Simulation summary

Ni5Co (Cmmm) (same cell size and shape as CoCu5) was studied in PET-OMat-S (machine-learned potential) (remark: without LO-TO splitting), where its highest-frequency Γ mode without LO–TO splitting equals 236 cm-1.

Sr3BiBr3 (Pm-3m) was studied in r²SCAN, where its CBM effective mass equals 0.40 m_0.

Within PET-MAD-S 1.6 (machine-learned potential), Ba2PoTe (P4/mmm) is found to have a V/N of 45 A^3/atom.

Al3Ag5 (Cmmm) was studied in r²SCAN, where its density of states N(E) averaged over approximately E_F ± 0.2 eV equals 0.214 states/eV per atom.

MoMnTa8 (P-1) was studied in MACE-MPA-0 (machine-learned potential), where its frequency of the lowest Γ-point optical mode (negative values denote imaginary frequencies) equals 98.14 cm-1.

Within GGA-PBEsol, Zr2Hf3Sc (P-62m) is found to have a V/N of 22 A^3/atom.

CuCo2Ti3 (P-3m1) was studied in WC, where its total magnetic moment per atom equals 0.2 μ_B/atom.

rhombohedral KNbO3 (R3m) was studied in HSE (remark: without LO-TO splitting), where its highest-frequency Γ mode without LO–TO splitting equals 616 cm-1. Measurements on it find a highest zone-centre phonon of 600 cm⁻¹ (A1(TO) frequency).